Calculated properties

Crystal & Space group & Case & Theory & Result & expt. \\
\hline
tetragonal LiO$_{2}$Cl & P4$_{2}$/ncm & - & HSE06+D3 & calculated E$_{gap}$ 4.5 eV & - \\
cubic CaAuAgIn (110) & F$\bar{4}$3m & d$_{slab}$ = 7.3 Å & DFT-LDA & work function Φ 3.8 eV & - \\
orthorhombic MgScAg$_{2}$F$_{7}$ & Imm2 & substitutional oxygen on the fluorine site (site 1 of 6), 1 in every 28 substituted & HSE06 hybrid DFT & calculated max. energy gap near E$_{F}$ 2.061 eV; calculated gap between the highest occupied and lowest unoccupied levels 2.061 eV; total spin moment m$_{s}$ of the cell 1 Bohr magnetons; largest on-site spin moment 0.579 Bohr magnetons & - \\
tetragonal TiNb$_{2}$Cu (110) & P4mm & d$_{slab}$ = 9.2 Å & DFT (PBEsol) & work function Φ 4.5 eV & - \\
monoclinic Zr$_{2}$AlSi$_{2}$ (010) & C2/c & d$_{slab}$ = 10.4 Å & r2SCAN+SOC & density of states within about 0.2 eV of the Fermi energy 0.422 states/eV per atom & - \\
monoclinic Ba$_{2}$Pt$_{3}$ & C2/c & - & r2SCAN meta-GGA & cell length a 5.556 Å; cell parameter along the b axis 10.62 Å; c 8.554 Å & - \\
orthorhombic NbV$_{2}$W$_{9}$ & Immm & - & r2SCAN meta-GGA & cell length a 4.453 Å; cell parameter along the b axis 6.298 Å; c 13.35 Å; mass per unit volume 16.41 g/cm3; avg. NN distance r$_{NN}$ 2.700 Å; average bond length from V to its 8 closest atoms 2.715 Å & - \\
ThCr2Si2-type RbCo$_{2}$Se$_{2}$ (101) & I4/mmm & d$_{slab}$ = 11.0 Å & r2SCAN+rVV10 & density of states within about 0.2 eV of the Fermi energy 0.233 states/eV per atom; electron spin polarization in an energy window around E$_{F}$ -39.28 %; largest on-site spin moment 2.203 Bohr magnetons & - \\
W3MoSSe7 & Pm & As substituting for Se (site 6 of 7), 1 in 14 & rVV10 & substitution energy E$_{sub}$ 1.4 eV & - \\
rhombohedral V$_{3}$Mo$_{2}$ & R$\bar{3}$m & - & MS-B86bl & density of states within about 0.2 eV of the Fermi energy 0.833 states/eV per atom & - \\
rhombohedral RbBr & R3m & - & PET-OMAD-S+D3(BJ) (machine-learned potential) & G$_{VRH}$ 6.11 GPa; Young's modulus (Voigt–Reuss–Hill average) 16.20 GPa; Poisson's ratio (Voigt–Reuss–Hill average) 0.327; longitudinal sound velocity v$_{l}$ (polycrystalline) 2.550 km/s; polycrystalline shear wave velocity 1.293 km/s; Debye temperature from elastic wave velocities 128.8 K & RbBr (Fm-3m): shear modulus = 6.5 GPa (298 K, Hill average of single-crystal elastic constants, ultrasonic), Young's modulus = 17 GPa (polycrystal, 298 K), Poisson's ratio = 0.298 (isotropic average of measured elastic constants), transverse speed of sound = 1.403 km/s (isotropic speed); RbBr (NaCl type, Fm-3m): Debye temperature = 134 K (calorimetric); RbBr (rock salt, Fm-3m): longitudinal speed of sound = 2.585 km/s (single crystal, 295 K, Hill average of single-crystal constants, ultrasonic pulse) \\
Ir2Co3Rh & Pmm2 & - & GAM & magnetic moment 1.1 μB per atom & - \\
monoclinic Sc$_{2}$Pt$_{2}$Ga$_{3}$Al (010) & Cm & d$_{slab}$ = 10.5 Å & v2-sregTM & density of states within about 0.2 eV of the Fermi energy 0.501 states/eV per atom & - \\
rhombohedral Au$_{4}$AgZn$_{2}$Al & R$\bar{3}$m & neutral missing gold atom (8-fold site), 32-atom supercell & r2SCAN meta-GGA & density of states within about 0.4 eV of the Fermi energy 0.266 states/eV per atom & - \\
orthorhombic SbAsTe$_{3}$ & Pnma & 2D sheet, layer count 1 & HSE06+D3 & energy of cleavage 0.3 J m-2 & - \\
monoclinic Al$_{3}$B$_{5}$N$_{5}$P$_{3}$ & Cm & 2D sheet, layer count 1 & PET-MAD-S 1.6+D3(BJ) (machine-learned potential) & E$_{f}$ -0.6 eV atom⁻¹ & - \\
orthorhombic Al$_{5}$AsTeSe$_{3}$ & Imm2 & - & DFT (PBEsol) & bulk modulus B 70 GPa & - \\
orthorhombic Ba$_{2}$Sc$_{2}$O$_{5}$ & Pbam & substitutional phosphorus on the oxygen site (site 2 of 3), 1 in every 20 substituted & N12-SX & calculated max. energy gap near E$_{F}$ 1.943 eV; calculated gap between the highest occupied and lowest unoccupied levels 1.943 eV; total spin moment m$_{s}$ of the cell 1 Bohr magnetons; largest on-site spin moment 0.359 Bohr magnetons & - \\
Pd & - & - & r2SCAN+SOC & density of states within about 0.2 eV of the Fermi energy 2.107 states/eV per atom; average v$_{F}$ 2.906 10⁵ m/s & - \\
YPdAl5 & P4/mmm & neutral N interstitial, 28-atom cell, from the pure elements & r2SCAN+SOC & formation energy E$_{f}$ -0.9 eV & - \\
orthorhombic Sc$_{3}$HfCo$_{4}$ & Pmmm & - & r2SCAN meta-GGA & density of states within about 0.4 eV of the Fermi energy 0.392 states/eV per atom; electron spin polarization in an energy window around E$_{F}$ 25.81 %; largest on-site spin moment 1.112 Bohr magnetons & - \\
tetragonal Ti$_{10}$Mn$_{8}$FeRu & I4/mmm & - & PET-OMat-S (machine-learned potential) & bulk modulus B 159 GPa & - \\
trigonal BaZrPd$_{2}$Sb$_{2}$ (11$\bar{2}$0) & P$\bar{3}$m1 & d$_{slab}$ = 9.1 Å & SOGGA & density of states within about 0.2 eV of the Fermi energy 0.423 states/eV per atom & - \\
tetragonal BaCaZnN$_{2}$ & I4mm & - & HISS & calculated E$_{gap}$ 2.0 eV & - \\